1. rock-salt KCl (Fm-3m): PBEsol bulk modulus 19 GPa [experiment: bulk modulus = 19.7 GPa (4.2 K)]